DFT results

HSE06 gives CuMgO4V (Cmcm, orthorhombic) a calculated widest gap near the Fermi level of 2.812 eV and a calculated gap between filled and empty levels of 2.812 eV. r2SCAN gives the Nb_W defect in Mo3TaW (I4mm, tetragonal) (1 of 5 replaced) a substitution energy of -0.30 eV. vdW-DF2 predicts that the Ca_Y defect (next to 1 Sc, 8 Y and 4 Zn) in ScY2Zn (P4mm, tetragonal) (1 of 16 replaced) (remark: doubtful: it includes the strain energy of another functional's geometry) has a substitution energy of 0.11 eV. r²SCAN+D3(BJ) predicts that O5V2 (P21/c, monoclinic) has a mean electron mass of 0.95 electron masses. r2SCAN predicts that the (001) surface of NpN (Fm-3m) (14.4 Å film) has a net moment of 1.65 μB per atom. LDA gives Cu4P2Sc (R-3m, rhombohedral) a calculated band gap of 0.00 eV. HSE06 gives In substituting for Ge (site 6 of 8) in Ge4Si3 (Cm) (1 in 24) (remark: doubtful: it includes the strain energy of another functional's geometry) a substitution energy of 1.21 eV. PBEsol predicts that a (110) film of HfPtPb (about 11 Å thick, with Si for the outermost Pb) has a density of states within about 0.2 eV of the Fermi level of 0.409 states/eV per atom. PET-OMAD-S (machine-learned potential) predicts that Al2LaMgPt4 (R-3m, rhombohedral) has an elastic constant C44 of 31.28 GPa, a Poisson's ratio (Hill average) of 0.362, a longitudinal speed of sound in a polycrystal of 3.850 km/s, a transverse speed of sound in a polycrystal of 1.793 km/s and an elastic Debye temperature of 231.3 K. HSE12s predicts that the Zn_Au defect in Au2BaSn (R-3m, rhombohedral) (1 of 16 replaced) has a density of states within about 0.4 eV of the Fermi level of 0.320 states/eV per atom. rVV10 gives O substituting for S (site 1 of 2) in AsS (P212121) (1 in 16) a substitution energy of -1.28 eV. SOGGA gives the Al_Zn defect in O5SiZn2 (Cm, monoclinic) (1 of 8 replaced) a substitution energy of -3.34 eV. r2SCAN predicts that the (10-10) surface of Rh2Pt7 (P-31m) (16.5 Å film) has a work function of 5.05 eV. HSE06 gives the (010) surface of Tl2ZrSe3 (P21/m) (8.0 Å film) an ionization potential of 5.80 eV. MS1 predicts that Ga substituting for Pb in RbPb2Br5 (Fmmm) (1 in 8) has a calculated widest gap near the Fermi level of 1.555 eV and a calculated gap between filled and empty levels of 0.905 eV. Experimentally, undoped RbPb2Br5 (I4/mcm) has an optical gap of 3.47 eV (polarized optical absorption edge). PBEsol predicts that CaCs2Se4Zn2 (C2/m, monoclinic) has an energy of formation of -1.20 eV per atom.